Calculated properties

With r²SCAN, we obtain for Cd3Hg3Zn2Se8 [Cmm2] (+1.6% biaxial strain in the (001) plane) a calculated smallest direct gap of 0.406 eV. With DFT-LDA, we obtain for trigonal VSi$_{5}$C$_{6}$ [P3m1] (no spin) (remark: doubtful: it includes the strain energy of another functional's geometry) an energy relative to the ferromagnetic start of -2.06 meV per V atom. With SevenNet-0 (machine-learned potential), we obtain for GeZrSi2O8 [I-4m2] a volume of 10.5 Å³/atom. Calculations on C15 CaAl$_{2}$ (at 1 GPa) with LAK yield a density of states within about 0.2 eV of the Fermi level of 0.393 states/eV per atom. Calculations on trigonal Sn$_{2}$GeC [P3m1] with PET-MAD-S 1.6 (machine-learned potential) yield a formation energy of 0.62 eV/atom. Calculations on Ga3PO7 [R3m] (+3% biaxial strain in the (0001) plane) with GGA-PBE yield a volume of 11.9 Å³/atom. Experimentally, unstrained Ga3PO7 (R3m) has a volume of 11.06 Å³/atom (293 K, diffraction). With GGA-PBEsol, we obtain for monoclinic NbW$_{2}$Mo [Pm] (at 6 GPa) a density of states within about 0.2 eV of the Fermi level of 0.422 states/eV per atom and a mean Fermi velocity of 7.686 10⁵ m/s. Calculations on TiC2O6 [C2] with GGA-PBEsol yield a lowest optical phonon at the zone centre (negative if imaginary) of 104.2 cm⁻¹ and a mean electronic relative permittivity of 4.060.